Computed values

Compound; Symmetry; System; expt.; Functional; Remark; Result
trigonal HfPt2Se6; #164; -; -; r2SCAN+rVV10; -; density of states within about 0.2 eV of the Fermi level 0.089 states/eV per atom
cubic LiIn; #221; -; -; GGA-PBE; -; "density of states within about 0.2 eV of the Fermi level 0.290 states/eV per atom; mean Fermi velocity 12.43 10⁵ m/s"
β-brass (CuZn); -; -; -; GGA-PBE; -; density of states within about 0.2 eV of the Fermi level 0.252 states/eV per atom
hexagonal ZrCuPb; #194; -; -; r²SCAN; -; density of states within about 0.2 eV of the Fermi level 0.354 states/eV per atom
TiCo2Al; P4/mmm; -4.5% uniaxial strain along [001], other dimensions held; unstrained TiCo2Al (Fm-3m): ordered moment = 0.35 μB (for Co); LDA; -; "density of states within about 0.2 eV of the Fermi level 0.817 states/eV per atom; mean Fermi velocity 2.748 10⁵ m/s; largest spin moment on one atom 0.000 μB; energy relative to the unstrained cell 25.05 meV/atom; uniaxial stress, positive in tension -15.90 GPa"
Ta2VSi6; C222; -; -; LAK; -; density of states within about 0.2 eV of the Fermi level 0.374 states/eV per atom
B4N3Sb; Pmm2; -; -; PBE+D3(BJ); -; density of states within about 0.2 eV of the Fermi level 0.315 states/eV per atom
monoclinic HfTiNb2N4; #10; +1.5% (001) biaxial strain, out-of-plane dimension fixed; -; r²SCAN; -; "density of states within about 0.2 eV of the Fermi level 0.409 states/eV per atom; energy relative to the unstrained cell 9.637 meV/atom; mean in-plane stress, positive in tension 9.671 GPa"
monoclinic Hf6CN3; #6; +1.5% (100) biaxial strain, out-of-plane dimension fixed; -; r²SCAN; -; "density of states within about 0.2 eV of the Fermi level 0.375 states/eV per atom; mean in-plane stress, positive in tension 7.664 GPa"
tetragonal Ni3Ag3Sn2; #115; -3% (110) biaxial strain, out-of-plane dimension fixed; -; LDA; -; "density of states within about 0.2 eV of the Fermi level 0.444 states/eV per atom; energy relative to the unstrained cell 29.34 meV/atom; mean in-plane stress, positive in tension -11.48 GPa"
Si2GeSn; R3m; -0.5% uniaxial strain along [0001]; -; GGA-PBE; -; density of states within about 0.2 eV of the Fermi level 0.056 states/eV per atom
tetragonal Ti2AgIn; #99; -; -; GGA-PBEsol; -; "density of states within about 0.2 eV of the Fermi level 1.030 states/eV per atom; mean Fermi velocity 2.507 10⁵ m/s"
tetragonal LiMgSb; #129; -; -; GGA-PBE; -; density of states within about 0.2 eV of the Fermi level 0.180 states/eV per atom
orthorhombic TiNiAl2; #26; same cell size and shape as TiPtAl2; -; GGA-PBEsol; -; density of states within about 0.2 eV of the Fermi level 0.813 states/eV per atom
hcp ruthenium metal; -; +1.5% (10-10) biaxial strain, out-of-plane dimension fixed; -; r²SCAN; -; "density of states within about 0.2 eV of the Fermi level 0.827 states/eV per atom; mean Fermi velocity 6.422 10⁵ m/s; energy relative to the unstrained cell 14.84 meV/atom; mean in-plane stress, positive in tension 11.52 GPa"
orthorhombic VNbO4; #65; -; -; GGA-PBEsol; -; "density of states within about 0.2 eV of the Fermi level 0.553 states/eV per atom; spin polarisation near the Fermi level 83.18 %; largest spin moment on one atom 1.486 μB"
monoclinic Sr2HfRuO6; #12; (001) plane strained biaxially by +1.5%; -; GGA-PBEsol; -; "density of states within about 0.2 eV of the Fermi level 0.279 states/eV per atom; spin polarisation near the Fermi level -97.01 %; largest spin moment on one atom 1.064 μB; energy relative to the unstrained cell 4.367 meV/atom; mean in-plane stress, positive in tension 3.813 GPa"
tetragonal NiCu; #123; same cell size and shape as AuCu; Cu0.5Ni0.5 (alloy, Fm-3m): Young's modulus = 200 GPa (film, homogeneous annealed foil, (111) texture, in-plane, microtensile test); GGA-PBE; -; "density of states within about 0.2 eV of the Fermi level 1.585 states/eV per atom; mean Fermi velocity 2.131 10⁵ m/s; spin polarisation near the Fermi level -69.91 %; shear modulus (Hill average) 17.96 GPa; Young's modulus (Hill average) 43.36 GPa; elastic constant C11 39.05 GPa"
hcp cadmium metal; #194; -; -; LDA; -; "density of states within about 0.2 eV of the Fermi level 0.295 states/eV per atom; mean Fermi velocity 11.66 10⁵ m/s"
trigonal TaMoS2Te2; #156; (0001) plane strained biaxially by +0.8%; -; optB86b-vdW; -; density of states within about 0.2 eV of the Fermi level 0.586 states/eV per atom
trigonal TiPtS2Se2; #164; -; -; LDA; doubtful; density of states within about 0.2 eV of the Fermi level 0.319 states/eV per atom
tetragonal MgCu2; #139; +3% strain along [100], no Poisson relaxation; -; PW91; -; "density of states within about 0.2 eV of the Fermi level 0.325 states/eV per atom; mean Fermi velocity 10.41 10⁵ m/s"
TiW; Cmmm; +3.6% uniaxial strain along [001], other dimensions held; -; PBEsol+SOC; -; "density of states within about 0.2 eV of the Fermi level 1.489 states/eV per atom; mean Fermi velocity 3.626 10⁵ m/s"
orthorhombic TiWRu3Ni3; #25; -; -; GGA-PBE; -; density of states within about 0.2 eV of the Fermi level 0.964 states/eV per atom
orthorhombic TaTiN2; #44; same cell size and shape as TaVN2; -; PW91; -; "density of states within about 0.2 eV of the Fermi level 0.631 states/eV per atom; mean Fermi velocity 2.669 10⁵ m/s"
TiTaMoSi6; P2; -; -; GGA-PBEsol; -; density of states within about 0.2 eV of the Fermi level 0.326 states/eV per atom
monoclinic TaTiMo2; #10; same cell size and shape as TaWMo2; -; GGA-PBE; -; "density of states within about 0.2 eV of the Fermi level 1.223 states/eV per atom; mean Fermi velocity 3.633 10⁵ m/s; Drude plasma energy (mean over directions) 6.468 eV; resistivity times mean free path, ρλ (mean over directions) 5.992 10⁻¹⁶ Ω m²"
rhombohedral gallium antimonide; #166; -; -; GGA-PBE; doubtful; density of states within about 0.2 eV of the Fermi level 0.029 states/eV per atom
monoclinic In4S3Te3; #12; -; -; LDA; -; density of states within about 0.2 eV of the Fermi level 0.224 states/eV per atom
Ni3In2S2 shandite; -; under uniaxial strain of -1.5% in the [0001] direction; -; GGA-PBEsol; -; density of states within about 0.2 eV of the Fermi level 0.492 states/eV per atom
trigonal Au2Ge2S5; #164; -; -; GGA-PBE; doubtful; density of states within about 0.2 eV of the Fermi level 0.528 states/eV per atom
hexagonal WNbS4; #187; -; -; r²SCAN; -; density of states within about 0.2 eV of the Fermi level 0.408 states/eV per atom